Simulation summary

Task: estimate the DFT-PBEsol result for Ni5Ta (space group P-62m, #189) (-1.5% uniaxial strain along [0001]).
Answer: volume 11.3 Å³/atom

Q: What does DFT (LDA) give for solid hydrogen peroxide (HO) (space group P41212, #92) (+2.4% biaxial strain in the (110) plane)?
A: The volume is 6.5 Å³/atom.
Experiment gives unstrained HO (P41212) a volume of 8.24 Å³/atom (diffraction).

Task: estimate the DFT (LDA) result for cubic BaNbO3.
Answer: volume 13.3 Å³/atom
Experimentally, it has a volume of 13.18 Å³/atom (diffraction).

Task: estimate the LAK result for HfTa2AlC4 (space group Pmmm).
Answer: volume 11.2 Å³/atom

Task: estimate the PET-OMAD-S (machine-learned potential) result for LiNbO3-type magnesium titanate (space group R3c, #161).
Answer: volume 10.1 Å³/atom
When MgTiO3 (R-3) is measured, the volume is 10.25 Å³/atom (diffraction).

Task: estimate the mBEEF result for indium (space group Pm-3n, #223).
Answer: volume 26.6 Å³/atom
Experimentally, In (I4/mmm) has a volume of 25.49 Å³/atom (diffraction).

Q: What does PET-OMat-S (machine-learned potential) give for Pt4Al3GaGe4 (space group P-43m)?
A: The volume is 18.0 Å³/atom.

Task: estimate the DFT (r2SCAN) result for Cd2PbSSe2 (space group P3m1, #156).
Answer: volume 24.0 Å³/atom

Task: estimate the PET-OMat-S (machine-learned potential) result for TiNbRu3Ga (space group Amm2) (+1.5% uniaxial strain along [001]).
Answer: volume 15.0 Å³/atom

Task: estimate the DFT (LDA) result for Ag2PbSe2 (space group P-3m1, #164).
Answer: volume 22.8 Å³/atom

Task: estimate the DFT-PBEsol result for Hg4MgS4Se (space group R3m, #160) (+0.8% biaxial strain in the (0001) plane).
Answer: volume 25.7 Å³/atom

Task: estimate the DFT (r2SCAN) result for AuSTe2 (space group Cm, #8).
Answer: volume 27.1 Å³/atom

Q: What does PET-OMat-S (machine-learned potential) give for Nb4Ta3 (space group I4/mmm, #139) (-0.75% biaxial strain in the (110) plane)?
A: The volume is 18.2 Å³/atom.

Q: What does MACE-MPA-0 (machine-learned potential) give for P2Pt3 (space group P-4m2, #115)?
A: The volume is 15.7 Å³/atom.

Task: estimate the DFT-PBEsol result for As3Ga4InP2 (space group R3m, #160).
Answer: volume 22.7 Å³/atom

Task: estimate the r2SCAN+D3(BJ) result for zinc-blende magnesium selenide (space group F-43m, #216) (-1.5% biaxial strain in the (001) plane).
Answer: volume 25.6 Å³/atom